First-principles data

trigonal Ta₃VN₂ (P3m1) by r2SCAN meta-GGA => ΔEf -0.9 eV/atom
Zr2CN (Pmma) by SevenNet-0 (machine-learned potential) => ΔEf -1.2 eV/atom
tetragonal Ni₂CuAl (P4/mmm) by PET-OMat-S (machine-learned potential) => ΔEf -0.4 eV/atom [measured: Ni2CuAl (alloy, Pm-3m): formation enthalpy = -155.6 kJ/mol (high-temperature direct reaction calorimetry)]
monoclinic Ca₄SnPbTe₆ (C2/m) by r²SCAN+rVV10 (remark: doubtful: it includes the strain energy of another functional's geometry) => ΔEf -1.4 eV/atom
tetragonal Sc₂InGaN₄ (P4mm) by HSE06 hybrid DFT => ΔEf -1.0 eV/atom
trigonal TaMn₃Ge₂C₂ (P3m1) by DFT (PBEsol) => ΔEf -0.2 eV/atom
rhombohedral B₇N₂P₄As (R3m) by r2SCAN meta-GGA => ΔEf -0.2 eV/atom
orthorhombic ScIn₂N₃ (Imm2) by PET-OMAD-S (machine-learned potential) => ΔEf -0.6 eV/atom
orthorhombic B₄NP₂As (Pmm2) by PET-OMAD-S (machine-learned potential) => ΔEf -0.2 eV/atom
trigonal Fr₆Te₂SeS (P3) by DFT (PBEsol) => ΔEf -0.9 eV/atom
hexagonal NbW₄MoC₆ (P6̄m2) by AM05 => ΔEf -0.2 eV/atom
monoclinic Be₂Si₂P₃Sb (C2) by DFT (PBEsol) => ΔEf -0.2 eV/atom
ZnCd3STe3 (R3m) by r2SCAN meta-GGA => ΔEf -0.6 eV/atom
monoclinic LiCdAlTe₃ (Cm) by r2SCAN meta-GGA => ΔEf -0.7 eV/atom
orthorhombic Ag₂GaAlO₄ (Pmma) by r2SCAN meta-GGA => ΔEf -1.8 eV/atom
tetragonal Pb₂FeO₂F₂ (I4/mmm) by r²SCAN-L (remark: doubtful: it includes the strain energy of another functional's geometry) => ΔEf -1.7 eV/atom
rhombohedral CdBe₆S₇ (R3m) by DFT-LDA (remark: doubtful: it includes the strain energy of another functional's geometry) => ΔEf -1.1 eV/atom
tetragonal LuAsO₄ (P4/nbm) by HSE06 hybrid DFT => ΔEf -2.4 eV/atom
orthorhombic In₅PAs₃Sb (Imm2) by DFT (PBEsol) => ΔEf -0.1 eV/atom
MgZn3S3Te (P3m1) by PET-MAD-S 1.6 (machine-learned potential) => ΔEf -1.0 eV/atom
tetragonal MoRu₂Si (P4/mmm) by r2SCAN meta-GGA => ΔEf -0.4 eV/atom
In4GaSb5 (R3m) by PET-OMat-S (machine-learned potential) => ΔEf -0.1 eV/atom
tetragonal Hf₃ZrTi₂N₆ (P4/mmm) by r2SCAN meta-GGA => ΔEf -1.9 eV/atom
TiNi2In (Fm-3m) by MACE-MPA-0 (machine-learned potential) => ΔEf -0.3 eV/atom [measured: formation enthalpy = -114 kJ/mol (by high-temperature direct reaction calorimetry)]